Calculated properties

At the PBE level, YbPdBi (F-43m) shows a crystal density of 10.55 g/cm³, a mean nearest-neighbour (NN) spacing of 2.923 Å, a lattice parameter a of 6.749 Å and a mean Yb-site bond distance (CN = 4) of 2.923 Å. Experiment gives it a = 6.59 Å (MgAgAs type). According to PBEsol, PdAuSn6Bi2 (P2) (+2.4% biaxial strain in the (100) plane) (remark: doubtful) has a DOS near E$_{F}$ (about ±0.2 eV) of 0.390 states/eV per atom. According to PBE, Ge$_{2}$BiSbTe$_{5}$ (#8) (+2% (010) biaxial strain) has a lattice parameter a of 14.06 Å, a lattice parameter b of 6.152 Å, a lattice constant c of 9.924 Å, a crystal density of 5.988 g/cm³, a mean nearest-neighbour (NN) spacing of 2.846 Å and a shortest center-to-vertex distance in the Te coordination polyhedron of 2.722 Å. At the EAM (force field) level, FeMo$_{2}$ (#69) (+3% [001] uniaxial strain, lateral dimensions fixed) shows a strain energy per atom of 12.41 meV atom⁻¹ and a uniaxial stress σ (positive in tension) of 8.966 GPa. At the PBEsol level, Ni$_{2}$Co$_{3}$Si$_{10}$ (#12) shows a lattice parameter a of 6.529 Å, a lattice parameter b of 3.766 Å, a lattice constant c of 15.54 Å, a crystal density of 5.049 g/cm³, a mean nearest-neighbour (NN) spacing of 2.285 Å and a β (conventional cell) of 98.19 deg. According to PBE+U, MoNi$_{2}$O$_{6}$ (#136) has a lattice parameter a of 4.630 Å and a lattice constant c of 8.855 Å. At the PBEsol level, MgKAs (#129) (cell parameters taken from KMgSb) shows a mean nearest-neighbour (NN) spacing of 3.064 Å and a mean As-site bond distance (CN = 4) of 2.784 Å. At the PBEsol level, In$_{3}$PAs$_{2}$ (#25) (-1% (001) biaxial strain) shows a lowest optical phonon frequency at Γ (imaginary shown as negative) of 38.72 cm-1. At the HSE06@PBE level, ordered GeS$_{0.25}$Se$_{0.75}$ (#26) shows a calculated minimum direct energy gap of 1.496 eV. At the PBE level, Mo$_{5}$Nb$_{3}$N$_{8}$ (#8) (uniaxially strained by +0.8% along [100]) shows a lattice parameter a of 10.07 Å, a lattice parameter b of 5.790 Å, a lattice constant c of 5.722 Å, a crystal density of 8.668 g/cm³, a mean nearest-neighbour (NN) spacing of 2.184 Å and a shortest center-to-vertex distance in the N coordination polyhedron of 2.161 Å. According to PBE, AlTl$_{3}$ (#123) (remark: doubtful) has an average v$_{F}$ of 8.419 10⁵ m/s. At the PBE level, PbFCl (#194) (uniaxially strained by -0.5% along [0001]) shows a lowest optical phonon frequency at Γ (imaginary shown as negative) of 27.31 cm-1, an average high-frequency dielectric constant of 4.549, a long-wavelength refractive index n$_{∞}$ averaged over polarisation directions of 2.133 and a signed birefringence (n$_{ε}$ − n$_{ω}$) of -0.004. In the lab, unstrained PbFCl (P4/nmm) shows a refractive index of 2.15 (single crystal, at 420 nm). According to Tersoff (force field), zincblende GaN (#216) (uniaxially strained by +0.75% along [001]) has a volume of 11.4 Å3/atom. In experiments on unstrained GaN (P63mc), the volume is 11.52 Å³/atom (diffraction). At the r2SCAN+rVV10 level, ordered Zn$_{0.5}$Hg$_{0.5}$I$_{2}$ (#115) (uniaxially strained by -1.6% along [100]) shows a strain energy per atom of 1.062 meV atom⁻¹ and a uniaxial stress σ (positive in tension) of -0.569 GPa. According to rigid-ion Morse (force field), ZnSiO$_{3}$ (#44) (+1% (010) biaxial strain) has a volume of 9.2 Å3/atom. Experiment gives unstrained ZnSiO3 (C2/c) a volume of 11.05 Å³/atom (diffraction). At the SevenNet-0 (machine-learned potential) level, La2FeAlO6 (Fm-3m) (at 5 GPa) shows a volume of 11.4 Å3/atom. At the PBEsol level, PdPt$_{3}$Si$_{4}$ (#6) (+2.4% (100) biaxial strain) shows a maximum first-shell bond length around palladium of 2.962 Å and an out-of-plane strain normal to (100) of -2.120 %. At the vdW-DF2 level, ZrS$_{2}$ (#164) shows a volume of 25.0 Å3/atom. According to r2SCAN, TiSiC$_{2}$ (#156) has a calculated bandgap energy of 0.00 eV. According to LDA, ordered In$_{1.5}$Al$_{0.5}$O$_{3}$ (#146) has an average electron effective mass of 0.21 mₑ. At the MACE-MPA-0 (machine-learned potential) level, trigonal Mn3HgSeSTe2 (P3m1) shows a shear modulus (VRH average) of 13.26 GPa, a Hill Young's modulus E$_{H}$ of 35.65 GPa, a C$_{11}$ of 58.76 GPa, a C$_{12}$ of 31.82 GPa, a C$_{13}$ of 25.07 GPa and a C$_{33}$ of 60.77 GPa. According to PBE, Sc$_{2}$Zn$_{2}$CdO$_{6}$ (#160) has a crystal density of 4.900 g/cm³, a mean nearest-neighbour (NN) spacing of 2.037 Å, a lattice parameter a of 3.395 Å, a lattice constant c of 43.72 Å and an average distance from the Sc site to the atoms in its nearest-neighbour shell of 2.118 Å. According to LDA, klockmannite CuSe (#194) (uniaxially strained by +2% along [0001]) has a calculated bandgap energy of 0.00 eV. At the PBE level, ordered Hf$_{0.25}$Ti$_{0.75}$S$_{2}$ (#115) shows a crystal density of 4.235 g/cm³, a mean nearest-neighbour (NN) spacing of 2.450 Å, a lattice parameter a of 4.268 Å, a lattice constant c of 12.45 Å and a mean Ti-site bond distance (CN = 4) of 2.435 Å.